At the PET-MAD-S 1.6 (machine-learned potential) level, scandium monosulfide (space group No. 194) shows a volume of 18 Å³ per atom. Measurements on ScS (Fm-3m) find a volume of 17.23 Å³/atom (diffraction).
At the DFT-HSE06 level, Zn2NaRbP2 (space group No. 99) shows a formation energy of -0.5 eV per atom.
According to DFT-r2SCAN, PbGe3 (space group Cmcm) has a density of 6.497 g/cm³, a mean distance to the nearest neighbour of 2.519 Å, a lattice constant a of 8.501 Å, a lattice constant b of 12.11 Å, a lattice constant c of 4.222 Å and a mean distance from the Pb site to its 4 nearest neighbours of 2.720 Å.
According to PET-OMAD-S (machine-learned potential), cadmium oxide (space group No. 223) has a volume of 20 Å³ per atom. Measurements on CdO (Fm-3m) find a volume of 12.94 Å³/atom (diffraction).
According to DFT-r2SCAN, InGa2N2Sb (space group No. 8) has a lowest optical phonon at the zone centre (negative if imaginary) of 74.89 cm⁻¹.
According to HISS, Sn2GeSi7 (space group R3m) has a calculated band gap of 0.8 eV.
At the DFT-PBEsol level, LuScNb2O8 (space group Cm) shows a mean electron effective mass of 1.07 electron masses.
According to OFR2, La2CaTe3 (space group No. 164) (applied [0001]–[1-100] shear of +5.4%) has a calculated band gap of 0.0 eV.
According to PET-OMat-S (machine-learned potential), Cu4SiGeS6 (space group No. 8) has a shear modulus (Hill average) of 32.12 GPa, a Young's modulus (Hill average) of 84.24 GPa, a Poisson's ratio (Hill average) of 0.311, a longitudinal speed of sound in a polycrystal of 5.332 km/s, a transverse speed of sound in a polycrystal of 2.790 km/s and an elastic Debye temperature of 352.2 K.
At the DFT-r2SCAN level, zirconium germanate (space group No. 65) ((010) plane strained biaxially by -0.8%) shows an energy relative to the unstrained cell of 3.384 meV/atom and a mean in-plane stress, positive in tension of -5.695 GPa.
According to PET-OMat-S (machine-learned potential), CdLiPTe4 (space group No. 82) (-1.6% uniaxial strain parallel to [110]) has a lowest optical phonon at the zone centre (negative if imaginary) of 14.73 cm⁻¹.
At the DFT-r2SCAN level, zinc telluride (space group No. 160) shows a volume of 29 Å³ per atom. As measured, ZnTe (F-43m) has a volume of 28.22 Å³/atom (diffraction).
At the DFT-r2SCAN level, wolframite-type scandium tantalate (space group No. 13) (+2% [100] uniaxial strain, lateral dimensions fixed) shows a mean distance to the nearest neighbour of 1.961 Å, a shortest distance from Sc to its first shell of neighbours of 2.097 Å and a longest distance from Sc to its first shell of neighbours of 2.198 Å.
According to DFT-HSE06, NiLaCa2Sr (space group No. 123) ((100) plane strained biaxially by -2.25%) (remark: without LO-TO splitting) has a highest zone-center phonon frequency of 200 cm⁻¹.
According to DFT-r2SCAN, InAl5As3Sb3 (space group P3m1) (-1.5% biaxial strain in the (11-20) plane) (remark: without LO-TO splitting) has a highest zone-center phonon frequency of 382 cm⁻¹.
At the DFT-PBEsol level, Ti2SiC (space group P4/mmm) (-0.5% uniaxial strain along [100]) (remark: without LO-TO splitting) shows a highest zone-center phonon frequency of 553 cm⁻¹.